First-principles data

crystal	symmetry	system	expt.	theory	remark	volume per atom [Å3/atom]
layered LiRhO<sub>2</sub>	-	-	-	r²SCAN	-	9.4
SnSi<sub>2</sub>O<sub>6</sub>	C222, no. 21	-	-	GGA-PBE	-	16.5
LiInPCl	P-6m2, no. 187	-	-	SevenNet-0 (machine-learned potential)	-	27.7
HfZr<sub>3</sub>S<sub>8</sub>	P1, no. 1	under uniaxial strain of -0.8% in the [100] direction	-	GFN1-xTB (tight binding)	-	21.1
CoAuAl<sub>3</sub>	P3m1, no. 156	under uniaxial strain of +1% in the [0001] direction	-	LDA	-	14.8
AgCu<sub>2</sub>In	F-43m, no. 216	under an applied pressure of 6 GPa	-	WC	-	14.7
Sn3GeO8	C2/m	+3% biaxial strain in the (001) plane	-	GGA-PBEsol	-	11.7
Zr<sub>4</sub>CN<sub>3</sub>	Cmmm, no. 65	biaxial ε<sub>∥</sub> = -0.75%, (001) plane	-	MACE-MPA-0 (machine-learned potential)	-	12.3
LiCo<sub>2</sub>GaO<sub>4</sub>	C2/m, no. 12	under an applied pressure of 8 GPa	-	GGA-PBEsol	-	8.8
Ta<sub>2</sub>Nb<sub>3</sub>P<sub>5</sub>	R-3m, no. 166	-	-	PET-OMAD-S (machine-learned potential)	-	16.0
half-Heusler NiMnSb	F-43m	-	volume = 17.16 Å³/atom (diffraction)	PW91	-	17.4
LaSc<sub>2</sub>N<sub>3</sub>	P-3m1, no. 164	-	-	GGA-PBEsol	-	13.2
Ag<sub>5</sub>CuSn<sub>2</sub>	Pm, no. 6	biaxial ε<sub>∥</sub> = +1.6%, (001) plane	-	r²SCAN	-	18.3
W<sub>6</sub>Mo	Fmmm, no. 69	biaxial ε<sub>∥</sub> = +1%, (010) plane	-	PET-OMat-S (machine-learned potential)	-	16.3
ScCu2GaO4	P-3m1	at 3 GPa	-	r²SCAN	-	11.6
Nb<sub>8</sub>AsP<sub>7</sub>	C2, no. 5	-	-	MACE-MPA-0 (machine-learned potential)	-	15.8
Co<sub>3</sub>Ag	Imm2, no. 44	-	-	EAM (force field)	-	12.8
YNiO<sub>3</sub>	R-3c, no. 167	-	-	MACE-MPA-0 (machine-learned potential)	-	11.0
Ba<sub>2</sub>ZrPbO<sub>6</sub>	P4/mmm, no. 123	under uniaxial strain of +2% in the [110] direction	-	GGA-PBEsol	-	15.3
InGaN<sub>2</sub>	P-4m2, no. 115	-	-	GGA-PBE	-	14.0
PtIrNi<sub>2</sub>Si<sub>4</sub>	Pm, no. 6	-	-	PET-OMat-S (machine-learned potential)	-	13.5
Gd<sub>3</sub>Pd<sub>4</sub>As<sub>2</sub>P<sub>2</sub>	Pmmm, no. 47	-	-	PBE+U	-	19.2
In<sub>2</sub>SeS	Pmn2<sub>1</sub>, no. 31	-	-	GGA-PBE	-	27.4
Li<sub>2</sub>In<sub>2</sub>SSe<sub>3</sub>	C2, no. 5	-	-	LDA	-	24.0
WMo2S6	Cm	-0.75% uniaxial strain along [010]	-	PBE+D3(BJ)	-	17.2
VNb<sub>5</sub>N<sub>6</sub>	P-6m2, no. 187	biaxial ε<sub>∥</sub> = +1%, (11-20) plane	-	PET-OMAD-S (machine-learned potential)	-	10.3
antifluorite K2ReCl6	Fm-3m	-	volume = 26.64 Å³/atom (diffraction)	PET-OMat-S (machine-learned potential)	not the ground state	28.3
2H-WS<sub>2</sub>	-	-	volume = 17.68 Å³/atom (diffraction)	rVV10	-	18.6
CaMg<sub>2</sub>Sb<sub>2</sub>	P-3m1, no. 164	-	volume = 28.51 Å³/atom (diffraction)	GGA-PBEsol	-	27.9
NaMoC<sub>3</sub>	Pm-3m, no. 221	-	-	LDA	-	13.4
C15 YIr2	Fd-3m	-	volume = 17.58 Å³/atom (diffraction)	GGA-PBEsol	-	17.5
AgBi<sub>2</sub>	P2<sub>1</sub>/m, no. 11	-	-	GGA-PBEsol	-	27.7